Computed values

1. DySb (Fm-3m): DFT-r2SCAN average volume per atom 30 Å³ per atom [measured: volume = 29.12 Å³/atom (diffraction)]
2. LiPd<sub>2</sub>PtB (P-62m): DFT-r2SCAN average volume per atom 14 Å³ per atom
3. ordered TiGa<sub>1.5</sub>Al<sub>0.5</sub> (I-4m2): DFT-r2SCAN average volume per atom 15 Å³ per atom
4. Ru<sub>6</sub>Ga<sub>5</sub>Ge (Cmmm): DFT-r2SCAN average volume per atom 13 Å³ per atom
5. Zr<sub>4</sub>TlC<sub>3</sub> (R-3m): DFT-r2SCAN average volume per atom 16 Å³ per atom
6. ordered Sr<sub>0.2</sub>Ca<sub>0.8</sub>O (C2/m): r2SCAN0 average volume per atom 14 Å³ per atom
7. Na3Sr3GaP4 (P63mc): r2SCAN+rVV10 average volume per atom 25 Å³ per atom [measured: volume = 25.49 Å³/atom (diffraction)]
8. AlV<sub>3</sub>O<sub>6</sub> (C2): r2SCAN+U average volume per atom 11 Å³ per atom
9. Ca<sub>3</sub>ZnO<sub>4</sub> (P4/mmm): r2SCAN+rVV10 average volume per atom 13 Å³ per atom
10. V-phase Sc<sub>2</sub>AlSi<sub>2</sub>: r2SCAN+rVV10 average volume per atom 17 Å³ per atom
11. Sc<sub>4</sub>O (I4<sub>1</sub>/amd): r2SCAN+rVV10 average volume per atom 19 Å³ per atom
12. Sc3RuSi3 (C2/m): DFT-r2SCAN average volume per atom 17 Å³ per atom
13. NaYP4O12 (Cc): r2SCAN+rVV10 average volume per atom 12 Å³ per atom
14. TaWB<sub>2</sub> (Amm2): DFT-r2SCAN average volume per atom 11 Å³ per atom
15. SnTe (Pnma): r2SCAN+rVV10 average volume per atom 32 Å³ per atom [measured: SnTe (Fm-3m): volume = 31.55 Å³/atom (diffraction)]
16. Ruddlesden–Popper Ba<sub>3</sub>Zr<sub>2</sub>O<sub>7</sub>: r2SCAN+rVV10 average volume per atom 16 Å³ per atom
17. YGe<sub>2</sub> (Cmcm): DFT-r2SCAN average volume per atom 22 Å³ per atom
18. jeppeite (K<sub>2</sub>Ti<sub>6</sub>O<sub>13</sub>): r2SCAN+rVV10 average volume per atom 13 Å³ per atom [measured: volume = 12.73 Å³/atom (diffraction)]
19. LaMnSbO<sub>6</sub> (Pna2<sub>1</sub>): DFT-r2SCAN average volume per atom 12 Å³ per atom
20. CaMg<sub>2</sub>H<sub>6</sub> (P4/mmm): r2SCAN+rVV10 average volume per atom 12 Å³ per atom
21. LaAgTiO<sub>4</sub> (P4/nmm): DFT-HSE06 average volume per atom 13 Å³ per atom [measured: volume = 13.31 Å³/atom (diffraction)]
22. YAlSe<sub>3</sub> (Pnma): DFT-r2SCAN average volume per atom 21 Å³ per atom
23. Nd6MgS8 (Fm-3m): r2SCAN+rVV10 average volume per atom 25 Å³ per atom
24. ordered In<sub>0.5</sub>Ga<sub>0.5</sub>N (Pna2<sub>1</sub>): DFT-r2SCAN average volume per atom 13 Å³ per atom
25. Mn2Fe3Ge (P63/mmc): DFT-r2SCAN average volume per atom 13 Å³ per atom
26. Y<sub>3</sub>GaS<sub>6</sub> (R3): DFT-r2SCAN average volume per atom 23 Å³ per atom
27. orthorhombic In<sub>2</sub>Mo<sub>3</sub>O<sub>12</sub>: r2SCAN+U average volume per atom 19 Å³ per atom
28. PbSc2Te4 (I41/amd): r2SCAN+rVV10 average volume per atom 32 Å³ per atom
29. rocksalt LaN (Fm-3m): DFT-r2SCAN average volume per atom 19 Å³ per atom [measured: volume = 18.50 Å³/atom (diffraction)]
30. MnCo<sub>2</sub>Ga<sub>3</sub> (P4/mmm): DFT-r2SCAN average volume per atom 12 Å³ per atom
31. Tm5Pt2Te2 (Cmce): DFT-HSE06 average volume per atom 25 Å³ per atom
32. RbKSbF<sub>5</sub> (Cmcm): HSEsol average volume per atom 18 Å³ per atom